Simulation summary

Crystal	Space group	System	Theory	Remark	Result	measured
ordered Hf₀.₅Zr₀.₅S₂	-	two-dimensional structure	GGA-PBE	-	ionization energy 6.4 eV	-
β-PtI2	P21/c	(110) surface, 10.3 Å film	HSE06@PBE	-	theoretical band gap 1.0 eV	-
K2B2ZrO6	R-3m	-	GGA-PBE	-	average volume per atom 13 Å^3/atom	volume = 12.83 Å³/atom (diffraction)
ordered PbSe₀.₅Te₀.₅	R3̄m	(112̄0) surface plane, 8.9 Å thick film	GGA-PBEsol	-	average nearest-neighbor distance 2.904 angstrom; z_max − z_min of the slab's atomic positions 6.926 angstrom; minimum interatomic distance 2.855 angstrom	-
ZrO2	P42/nmc	(100) surface, 9.1 Å film	GGA-PBEsol	-	E_vac − E_CBM 2.2 eV	ZrO2 (phase not stated): electron affinity = 2.5 eV
Ca₆SiCO₂	Fm3̄m	-	GGA-PBE	-	ΘD (elastic) 533.6 K	-
Sc₃Al₂InN₆	Cm	-	r²SCAN	-	CBM effective mass 0.47 m₀	-
BSb	-	Ge on the B site in a sheet, sublattice concentration 1/16	HSE	-	net spin magnetic moment per cell 1 μB; maximum site-projected spin moment 0.132 μB	-
2H-SiC	P6₃mc	(101̄0) surface plane, 5.3 Å film with H-terminated surfaces	HSE06@PBE	-	theoretical smallest valence-to-conduction band gap at the same k-point 4.593 eV	bulk SiC (cubic, F-43m): smallest direct gap = 6.0 eV (300 K)
rhombohedral Ca₃SiO₅	-	neutral O-site vacancy (site 2 of 9), 27-atom supercell, referenced to the pure elements	GGA-PBEsol	-	energy of formation 5.8 eV	-
MgCdZnTe₃	P3m1	neutral Te-site vacancy (next to 1 Cd and 3 Zn), periodic cell with 24 atoms	GGA-PBE	-	average displacement of first-nearest-neighbor atoms away from the defect site -0.044 angstrom; maximum atomic displacement in the host lattice 1.293 angstrom	-
zinc-blende BeSe	F4̄3m	neutral Se-site vacancy, periodic cell with 32 atoms	PBE0	-	theoretical maximum gap around the Fermi energy 3.284 eV; theoretical occupied-unoccupied gap 3.284 eV	undoped BeSe (F-43m): band gap = 4.2 eV
wurtzite AlN	P63mc	(10-10) surface, 8.1 Å film	optB86b-vdW	doubtful: it includes the strain energy of another functional's geometry	surface energy per unit area 2.5 J/m^2	-
ordered SnS₁.₅Se₀.₅	Imm2	-	PBE+D3(BJ)	doubtful: it includes the strain energy of another functional's geometry	enthalpy of formation -0.5 eV per atom	-
Zn₂Al₅	C2/m	(001) biaxial strain ε = +1.5% (a {311} plane of the underlying cubic structure)	vdW-DF-cx	-	density of states within about 0.4 eV of the Fermi energy 0.373 states/eV per atom	-
Au₃AgIn	P3m1	-	PET-OMAD-S (machine-learned potential)	-	enthalpy of formation 0.0 eV per atom	-
TiSiO₄	Pmn2₁	(100) surface plane, 8.5 Å thick film	r²SCAN	-	ionization energy 6.6 eV	-
ordered Sn₀.₂Si₀.₈C	P3m1	-	GGA-PBE	-	compression modulus 188 GPa	-
TiSi₂	C2/c	In on the Si site (12-fold site), sublattice concentration 1/20	MACE-MPA-0 (machine-learned potential)	-	substitutional energy 1.6 eV	-
Ti2Cu	I4/mmm	(001) surface, 10.6 Å film	GGA-PBEsol	-	surface energy per unit area 2.8 J/m^2	-
ReTcO₆	P4/mmm	neutral Tc-site vacancy, periodic cell with 32 atoms	GGA-PBE	doubtful	density of states within about 0.4 eV of the Fermi energy 0.358 states/eV per atom	-
ordered Ga₀.₅Al₀.₅N	P3m1	-	HSE	-	theoretical maximum gap around the Fermi energy 4.111 eV; theoretical occupied-unoccupied gap 4.111 eV	-
Y₂PtZn	P4/mmm	-	GGA-PBEsol	-	density of states within about 0.4 eV of the Fermi energy 0.617 states/eV per atom	-
Ga₂NAs	R3m	(112̄0) surface plane, 5.4 Å thick film	GGA-PBE	-	ionization energy 4.9 eV	-